{"compound": "MgO2Zn", "space_group": "P4/nmm", "method": "hybrid DFT (HSE06)", "calculated band gap [eV]": 3.83, "lab value": "MgO2Zn (alloy, P63mc): band gap = 4.5 eV (film)"}
{"compound": "Al2As6Ga3In", "space_group": "P3m1", "method": "M05-2X", "calculated band gap [eV]": 3.51}
{"compound": "BiLi2O6Ta", "space_group": "R3", "method": "DFT (r2SCAN)", "lattice constant a [Å]": 5.212, "lattice constant c [Å]": 14.01, "density [g/cm³]": 7.555, "mean distance to the nearest neighbour [Å]": 1.971, "shortest distance from Ta to its first shell of neighbours [Å]": 1.941, "longest distance from Ta to its first shell of neighbours [Å]": 2.035}
{"compound": "AuCNb2", "space_group": "R-3m", "system": "+0.5% biaxial strain in the (10-10) plane", "method": "DFT-PBEsol", "lowest optical phonon at the zone centre (negative if imaginary) [cm⁻¹]": 75.75}
{"compound": "AuNb3", "space_group": "P4/mmm", "method": "hybrid DFT (HSE06)", "density of states within about 0.2 eV of the Fermi level [states/eV per atom]": 0.652, "mean Fermi velocity [10⁵ m/s]": 5.219}
{"compound": "WAlN2", "space_group": "P3m1", "method": "DFT-PBEsol", "volume [Å³/atom]": 11.0}
{"compound": "KMg4Sb3", "space_group": "R-3m", "method": "WC", "elastic constant C13 [GPa]": 13.38, "elastic constant C33 [GPa]": 40.88, "elastic constant C44 [GPa]": 18.99, "Poisson's ratio (Hill average)": 0.233, "longitudinal speed of sound in a polycrystal [km/s]": 4.000, "transverse speed of sound in a polycrystal [km/s]": 2.359}
{"compound": "Cs4CuO2RbSe", "space_group": "P4/mmm", "method": "DFT (LDA)", "mean electron effective mass [m_e]": 0.45}
{"compound": "Cd2SSe3Zn2", "space_group": "R3m", "method": "optPBE-vdW", "volume [Å³/atom]": 26.0}
{"compound": "cubic perovskite BaFeO3", "system": "+2.4% biaxial strain in the (111) plane, other dimensions held", "method": "DFT-PBEsol", "density of states within about 0.2 eV of the Fermi level [states/eV per atom]": 0.232, "spin polarisation near the Fermi level [%]": -15.96, "largest spin moment on one atom [μB]": 2.833, "energy relative to the unstrained cell [meV/atom]": 16.54, "mean in-plane stress, positive in tension [GPa]": 8.690}
{"compound": "WNbCSn", "space_group": "P-3m1", "method": "r²SCAN+SOC", "volume [Å³/atom]": 15.3}
{"compound": "CuSi2", "space_group": "P4/mmm", "method": "OFR2", "density of states within about 0.2 eV of the Fermi level [states/eV per atom]": 0.314, "mean Fermi velocity [10⁵ m/s]": 11.74}